First-principles data

Fe₂NiZnC (#123), parallel spins by rMS-RPBEl -> D(E) averaged from about 0.4 eV below to about 0.4 eV above E_F 0.666 states/eV per atom, spin polarisation near the Fermi level -31.01 %, max. atomic spin moment m_s 2.227 μ_B
V₄Ru₈Ga₃Si (#47) by r2SCAN -> D(E) averaged from about 0.4 eV below to about 0.4 eV above E_F 0.509 states/eV per atom
L12 FePd₃, ↑↓↑↓ spin stacking of (111) planes by r2SCAN+SOC -> D(E) averaged from about 0.4 eV below to about 0.4 eV above E_F 0.899 states/eV per atom, max. atomic spin moment m_s 3.573 μ_B, largest single-atom μ_orb (magnitude) 0.057 μ_B, energy relative to the ferromagnetically initialized state 176.4 meV per Fe atom [measured: FePd3 (ordered AuCu3 type, Pm-3m): ordered moment = 2.73 μB (for Fe)]
Be₂Ag₄SiGeTe₈ (#38) by PBEsol -> D(E) averaged from about 0.4 eV below to about 0.4 eV above E_F 0.252 states/eV per atom
CeNiAlGa₃ (#63) by HSE06 -> D(E) averaged from about 0.4 eV below to about 0.4 eV above E_F 0.602 states/eV per atom
Ti₃NbAl₈ (#8), ε_[010] = +1%, uniaxial by PBEsol -> D(E) averaged from about 0.4 eV below to about 0.4 eV above E_F 0.451 states/eV per atom, E(ε) − E(0) 0.713 meV/atom, uniaxial stress (+ tensile, − compressive) 1.640 GPa
Ir₅Co (#12), parallel spins by PBEsol -> D(E) averaged from about 0.4 eV below to about 0.4 eV above E_F 1.144 states/eV per atom, spin polarisation near the Fermi level 1.76 %, max. atomic spin moment m_s 0.837 μ_B
PdRu₆Sn₄ (#156), external pressure of 3 GPa by PBEsol -> D(E) averaged from about 0.4 eV below to about 0.4 eV above E_F 0.989 states/eV per atom, spin polarisation near the Fermi level -3.92 %, max. atomic spin moment m_s 0.413 μ_B
V₆AlGa (#115) by MS-PBEl -> D(E) averaged from about 0.4 eV below to about 0.4 eV above E_F 1.249 states/eV per atom, spin polarisation near the Fermi level -10.94 %, max. atomic spin moment m_s 0.635 μ_B
ScMn2Al5 (I4/mmm), +1.6% biaxial strain in the (001) plane, other dimensions held by PBEsol -> D(E) averaged from about 0.4 eV below to about 0.4 eV above E_F 0.479 states/eV per atom, max. atomic spin moment m_s 2.243 μ_B, E(ε) − E(0) 6.608 meV/atom, ⟨σ_∥⟩ (tension positive) 4.305 GPa
PbO₂ (#62) by v2-sregTM -> D(E) averaged from about 0.4 eV below to about 0.4 eV above E_F 0.566 states/eV per atom
Mg2Si (Pnma), at 8 GPa by SOGGA -> D(E) averaged from about 0.4 eV below to about 0.4 eV above E_F 0.222 states/eV per atom
Os₃O₆Br₅Cl (#42), ε_[100] = +1%, uniaxial by TM -> D(E) averaged from about 0.4 eV below to about 0.4 eV above E_F 0.674 states/eV per atom
MgFeIr (Imma), spins up-down-up-down by r2SCAN -> D(E) averaged from about 0.4 eV below to about 0.4 eV above E_F 0.767 states/eV per atom, max. atomic spin moment m_s 2.921 μ_B
Sr₃Ca₃Zn₂ (#51) by BEEF-vdW -> D(E) averaged from about 0.4 eV below to about 0.4 eV above E_F 1.014 states/eV per atom
AlMn (#123), +2.4% (001) biaxial strain by PBEsol (remark: not the ground state) -> D(E) averaged from about 0.4 eV below to about 0.4 eV above E_F 1.571 states/eV per atom, max. atomic spin moment m_s 1.707 μ_B, E(ε) − E(0) 8.143 meV/atom, ⟨σ_∥⟩ (tension positive) 3.967 GPa [measured: unstrained AlMn (τ, P4/mmm): ordered moment = 1.94 μB (for Mn)]
Mn3Co2PtNi2 (Fmm2) by HSEsol (remark: doubtful: the run may have ended in a false, metastable or unconverged electronic or spin state) -> D(E) averaged from about 0.4 eV below to about 0.4 eV above E_F 0.328 states/eV per atom, spin polarisation near the Fermi level -6.91 %, max. atomic spin moment m_s 3.989 μ_B
MnNi₁₀ (#12), [010] axis strained by +3.6%, remaining dimensions unchanged by r2SCAN -> D(E) averaged from about 0.4 eV below to about 0.4 eV above E_F 1.000 states/eV per atom, spin polarisation near the Fermi level -68.27 %, max. atomic spin moment m_s 3.584 μ_B
MnGe (#191), non-spin-polarized by PBEsol -> D(E) averaged from about 0.4 eV below to about 0.4 eV above E_F 1.480 states/eV per atom, total energy relative to the ferromagnetically initialized calculation 177.1 meV per Mn atom
TaNbCo₄ (#186), ↑↓↑↓ spin stacking of (112̄0) planes by PBEsol -> D(E) averaged from about 0.4 eV below to about 0.4 eV above E_F 1.461 states/eV per atom, spin polarisation near the Fermi level -1.29 %, max. atomic spin moment m_s 0.068 μ_B, energy relative to the ferromagnetically initialized state -0.02 meV per Co atom
VPt₂S₆ (#148), non-spin-polarized by mBEEF -> D(E) averaged from about 0.4 eV below to about 0.4 eV above E_F 0.758 states/eV per atom
MoAsP (P2/c) by PBEsol -> D(E) averaged from about 0.4 eV below to about 0.4 eV above E_F 0.357 states/eV per atom
MoAs (#63) by HSE06 -> D(E) averaged from about 0.4 eV below to about 0.4 eV above E_F 0.455 states/eV per atom
Nb₁₁W (#71), [010] axis strained by +1.5%, remaining dimensions unchanged by PBEsol -> D(E) averaged from about 0.4 eV below to about 0.4 eV above E_F 1.323 states/eV per atom, E(ε) − E(0) 2.953 meV/atom, uniaxial stress (+ tensile, − compressive) 3.466 GPa
Al7N3As3Sb (Imm2) by SG4 -> D(E) averaged from about 0.4 eV below to about 0.4 eV above E_F 0.129 states/eV per atom
ThCr2Si2-type ScCo₂Si₂ by MS0 -> D(E) averaged from about 0.4 eV below to about 0.4 eV above E_F 0.356 states/eV per atom
CaFeOS (Cmc21), on the lattice of CaCoOS by PBEsol -> D(E) averaged from about 0.4 eV below to about 0.4 eV above E_F 0.600 states/eV per atom, max. atomic spin moment m_s 2.739 μ_B
La₂AsSe (#123) by r2SCAN+SOC -> D(E) averaged from about 0.4 eV below to about 0.4 eV above E_F 0.404 states/eV per atom
Pt₇Ni (#225), FM state by r2SCAN -> D(E) averaged from about 0.4 eV below to about 0.4 eV above E_F 1.238 states/eV per atom, spin polarisation near the Fermi level -28.75 %, max. atomic spin moment m_s 1.101 μ_B
ReW₃Se₇Te (#156) by r2SCAN+D3(BJ) -> D(E) averaged from about 0.4 eV below to about 0.4 eV above E_F 0.194 states/eV per atom, Hill shear modulus 35.51 GPa, Young's modulus (Voigt–Reuss–Hill average) 86.17 GPa, elastic stiffness coefficient c11 175.0 GPa, elastic stiffness coefficient c12 31.60 GPa, elastic stiffness coefficient c13 15.43 GPa
NbMoSe₄ (#38) by GFN1-xTB (tight binding) (remark: doubtful: it relaxed to a cell whose proportions differ from the given one's by over 8%) -> D(E) averaged from about 0.4 eV below to about 0.4 eV above E_F 0.588 states/eV per atom, total energy with respect to the Pmmn-ordered phase 49.52 meV/atom
YNbN₂ (#156), ordered, space group P3m1, 12% unlike pairs by v2-sregTM -> D(E) averaged from about 0.4 eV below to about 0.4 eV above E_F 0.316 states/eV per atom